First-principles data

B5Al3P5As3 (No. 156) | GAM | N(E) within ~0.4 eV of E_F 0.086 states/eV per atom
Mg2Hg4TeSSe4 (No. 12) | HSE06 | N(E) within ~0.4 eV of E_F 0.243 states/eV per atom
Bi5SbAs3Se3 (No. 8) | r2SCAN | N(E) within ~0.4 eV of E_F 0.468 states/eV per atom | highest phonon frequency at q = 0 for the cell used in the calculation 160.2 1/cm | alloy formation enthalpy from the R-3m parent compounds Bi2AsSe and Sb2AsSe 0.183 meV/atom
Pb3Si2Ge (No. 8) | SCAN | N(E) within ~0.4 eV of E_F 0.108 states/eV per atom
NiSn2 (No. 140) | r2SCAN | N(E) within ~0.4 eV of E_F 0.435 states/eV per atom | highest phonon frequency at q = 0 for the cell used in the calculation 179.7 1/cm
Sc6AlGaN2 (No. 225) | PBEsol | N(E) within ~0.4 eV of E_F 0.432 states/eV per atom | Hill-averaged shear modulus G_H 93.16 GPa | Hill Young's modulus E_H 221.3 GPa | highest phonon frequency at q = 0 for the cell used in the calculation 528.1 1/cm | alloy formation enthalpy from the Pm-3m parent compounds Sc3GaN and Sc3AlN 0.964 meV/atom | VRH Poisson's ratio 0.188
HgBi2 (No. 164) | HSE06 | N(E) within ~0.4 eV of E_F 0.220 states/eV per atom | highest phonon frequency at q = 0 for the cell used in the calculation 113.5 1/cm
LaCuIn3 (Fmm2) | PBEsol | N(E) within ~0.4 eV of E_F 0.340 states/eV per atom
Ti2CuHg (No. 123) | r2SCAN (remark: doubtful: the cells may be in different spin or electronic states, so their differences needn't come from the stated change) | N(E) within ~0.4 eV of E_F 1.111 states/eV per atom | alloy formation enthalpy from the P4/mmm parent compounds TiHg and TiCu 55.62 meV/atom
Zr2Pt2Se7Te (No. 156), +1% uniaxial strain along [1-100] | r²SCAN+D3(BJ) | N(E) within ~0.4 eV of E_F 0.198 states/eV per atom | strain-induced change in total energy 0.846 meV/atom | stress along the uniaxial loading direction (positive for tension) 1.119 GPa
Y8Si5C (No. 82), +2.4% biaxial strain in the (001) plane | r2SCAN | N(E) within ~0.4 eV of E_F 0.346 states/eV per atom | strain-induced change in total energy 13.99 meV/atom | mean in-plane stress (negative in compression) 3.765 GPa
ordered Hf1.5Zr0.5Sb (No. 12) | PBEsol | N(E) within ~0.4 eV of E_F 0.632 states/eV per atom | alloy formation enthalpy from the I4/mmm parent compounds Zr2Sb and Hf2Sb 13.48 meV/atom
Ir4Co (No. 87) | PBEsol | N(E) within ~0.4 eV of E_F 1.122 states/eV per atom | spin polarization near the Fermi level -1.74 % | highest spin magnetic moment among all atomic sites 1.161 Bohr magnetons
Fe3CoSn8 (No. 89) | PBEsol (remark: not the ground state; doubtful: the cell isn't fully relaxed) | N(E) within ~0.4 eV of E_F 0.721 states/eV per atom | spin polarization near the Fermi level -34.21 % | highest phonon frequency at q = 0 for the cell used in the calculation 231.6 1/cm | highest spin magnetic moment among all atomic sites 1.644 Bohr magnetons | alloy formation enthalpy from the I4/mcm parent compounds FeSn2 and CoSn2 15.50 meV/atom
ScAl3 (No. 166) | PBEsol | N(E) within ~0.4 eV of E_F 0.337 states/eV per atom | Hill-averaged shear modulus G_H 76.02 GPa | Hill Young's modulus E_H 179.0 GPa | elastic constant C11 196.2 GPa | elastic constant C12 43.28 GPa | elastic constant C13 39.80 GPa; vs measured: ScAl3 (L1_2, Pm-3m): shear modulus 68 GPa (298 K); ScAl3 (Pm-3m): Young's modulus 166 GPa (295 K)
MgCd2InPd6Si2 (No. 160) | optB88-vdW | N(E) within ~0.4 eV of E_F 0.381 states/eV per atom
MgAuGa (No. 216) | PBEsol | N(E) within ~0.4 eV of E_F 0.376 states/eV per atom
RuRh5 (No. 10) | PBEsol+SOC | N(E) within ~0.4 eV of E_F 1.230 states/eV per atom
Ir6Zn3Al2Ga (No. 71) | PBEsol | N(E) within ~0.4 eV of E_F 0.314 states/eV per atom | Hill-averaged shear modulus G_H 117.0 GPa | Hill Young's modulus E_H 302.8 GPa | highest phonon frequency at q = 0 for the cell used in the calculation 329.6 1/cm | alloy formation enthalpy from the Fm-3m parent compounds Ir2ZnGa and Ir2ZnAl -1.824 meV/atom | VRH Poisson's ratio 0.294
LuRu (Pm-3m) | rSCAN | N(E) within ~0.4 eV of E_F 0.896 states/eV per atom
BaSrMg2Ge2 (No. 99) | optB88-vdW | N(E) within ~0.4 eV of E_F 0.162 states/eV per atom
Ca2O2Br3 (No. 12) | PBEsol | N(E) within ~0.4 eV of E_F 0.445 states/eV per atom | Hill-averaged shear modulus G_H 7.13 GPa | Hill Young's modulus E_H 18.52 GPa | highest phonon frequency at q = 0 for the cell used in the calculation 1113 1/cm | VRH Poisson's ratio 0.298 | polycrystalline longitudinal elastic wave velocity v_l 2.707 km s⁻¹
Ag2FePbS4 (No. 42) | TM | N(E) within ~0.4 eV of E_F 0.446 states/eV per atom | highest spin magnetic moment among all atomic sites 2.864 Bohr magnetons
La2PBr2 (No. 12) | BEEF-vdW | N(E) within ~0.4 eV of E_F 0.396 states/eV per atom